Simulation summary

Hf2Au (I4/mmm, No. 139), biaxially strained by +1.5% in the (001) plane
functional: PBE
density of electronic states g(E) within roughly 0.2 eV on either side of the Fermi level: 0.406 states/eV per atom
mean magnitude of the group velocity on the Fermi surface: 4.375 10⁵ m/s
ΔE vs. the undeformed cell: 4.145 meV per atom
average in-plane stress (tensile positive): 2.166 GPa

FeTaO2Se2 (Cmmm, No. 65)
functional: PBEsol
remark: not the ground state
formation energy per atom: -1.19 eV atom⁻¹

α-manganese(II) telluride (P63/mmc, No. 194), biaxially strained by -3% in the (0001) plane
functional: LDA
mean magnitude of the group velocity on the Fermi surface: 3.523 10⁵ m/s
largest on-site spin moment: 4.072 μB
ΔE vs. the undeformed cell: 11.18 meV per atom
average in-plane stress (tensile positive): -2.878 GPa
measured: unstrained MnTe (NiAs type, P63/mmc): ordered moment = 5 μB (for Mn)

ordered SrZr0.5Ti0.5O3 (Pmm2, No. 25)
functional: PBE
formation energy per atom: -3.21 eV atom⁻¹

stannous oxide (Cmce, No. 64), Cmc21 symmetry before relaxation
functional: vdW-DF
calculated VBM–CBM gap: 1.76 eV
measured: SnO (P4/nmm): band gap = 0.7 eV (indirect, approximate)

SrAl2TiO6 (P4/mmm, No. 123)
functional: PBEsol
remark: doubtful
hole eff. mass (directional harmonic avg.): 0.636 m_e

SnSeN2S (I-4m2, No. 119)
functional: TPSS
calculated VBM–CBM gap: 0.00 eV

hcp Ru (P63/mmc), +3.38% shear strain between [0001] and [1-100]
functional: EAM (force field)
remark: without LO-TO splitting
highest-frequency Γ mode without LO–TO splitting: 316 cm-1

Mn5FeGe2 (Amm2, No. 38)
functional: LDA
density of electronic states g(E) within roughly 0.2 eV on either side of the Fermi level: 1.294 states/eV per atom
spin polarization near EF: 1.46 %
largest on-site spin moment: 2.422 μB

olivine LFP
functional: RPBE
remark: not the ground state
largest on-site spin moment: 3.493 μB
measured: ordered moment = 3.93 μB (olivine, single crystal, for Fe, 10 K, single-crystal neutron diffraction)

KFeV2O7 (P2/c, No. 13)
functional: PBE+U
V/N: 12.9 Å³/atom

CoPt (Pm-3m, No. 221)
functional: PBEsol
remark: doubtful: the cell is unstable against strain in DFT
elastic tensor component C11: 129.8 GPa
elastic tensor component C12: 299.1 GPa
elastic tensor component C44: 143.6 GPa

InGa3O6 (Cm), -3% uniaxial strain along [100]
functional: vdW-DF2
remark: doubtful
hole eff. mass (directional harmonic avg.): 3.342 m_e

ordered GaP0.5Sb0.5 (P-4m2, No. 115), constrained to the Ga2AsSb lattice
functional: PBEsol
Hill shear modulus: 36.10 GPa
modulus of elasticity (Hill average): 86.46 GPa
elastic tensor component C11: 99.57 GPa
elastic tensor component C12: 12.67 GPa
elastic tensor component C13: 29.94 GPa
elastic tensor component C33: 84.80 GPa

NbSn3Se8 (P-6m2), +2.4% uniaxial strain along [11-20]
functional: PBE+D3(BJ)
V/N: 23.7 Å³/atom

KNaTiO3 (C2/c, No. 15), +3% [010] uniaxial strain, lateral dimensions fixed
functional: PBEsol
calculated VBM–CBM gap: 3.63 eV

Sr2Zr2P3Cl3 (Amm2, No. 38), at 0.5 GPa
functional: PBE
remark: doubtful
density of electronic states g(E) within roughly 0.2 eV on either side of the Fermi level: 0.102 states/eV per atom

molybdenum ditelluride, two-dimensional (2D) nanosheet
functional: WC
electron affinity: 3.73 eV

In4GaAlP6 (Cm, No. 8), +3.38% shear, axes [001] and [010]
functional: r2SCAN+D3(BJ)
ΔE vs. the undeformed cell: 2.212 meV per atom
τ: 0.892 GPa

TaWN2 (P4/mmm)
functional: PET-OMat-S (machine-learned potential)
V/N: 10.6 Å³/atom

YSc2AlN4 (C2, No. 5), biaxially strained by -0.75% in the (100) plane
functional: PBEsol
V/N: 11.2 Å³/atom

Cd2SnSe2Te (P3m1, No. 156)
functional: PBE
cell length a: 4.227 Å
lattice constant c: 10.30 Å
density ρ: 6.553 g/cm³
⟨dNN⟩: 2.938 Å
d_min(Sn–first shell): 3.023 Å
maximum first-shell bond length around tin: 3.119 Å

titanium(IV) chloride (P2/c, No. 13), biaxially strained by -0.8% in the (001) plane
functional: PBE+D3(BJ)
maximum first-shell bond length around chlorine: 2.567 Å
out-of-plane strain normal to (001): 0.423 %

wolframite-type gallium tantalate
functional: MACE-MPA-0 (machine-learned potential)
V/N: 11.0 Å³/atom

TaWCN (R3m, No. 160), constrained to the TaNbCN lattice
functional: PBEsol
⟨dNN⟩: 2.143 Å
mean distance d_avg of the 6 nearest atoms from the W site: 2.235 Å

GeSb2S2Te2 (R3m, No. 160)
functional: rev-vdW-DF2
V/N: 26.3 Å³/atom

W2O3Te3 (Cmmm)
functional: r2SCAN
density of electronic states g(E) within roughly 0.2 eV on either side of the Fermi level: 0.422 states/eV per atom

ordered CdS0.25Se0.75 (P3m1, No. 156)
functional: GW (G0W0 from PBEsol)
calculated VBM–CBM gap: 1.22 eV

TiTa4VC4 (C2/m, No. 12), +2% biaxial strain parallel to (001), zero out-of-plane strain
functional: PBE
density of electronic states g(E) within roughly 0.2 eV on either side of the Fermi level: 0.276 states/eV per atom

MnGa4O7 (Cmcm)
functional: PBE+U
V/N: 13.3 Å³/atom

InPbSi (P63/mmc, No. 194)
functional: PET-MAD-S 1.6 (machine-learned potential)
formation energy per atom: 0.43 eV atom⁻¹

beta-tin(II) fluoride
functional: TPSS
calculated VBM–CBM gap: 3.45 eV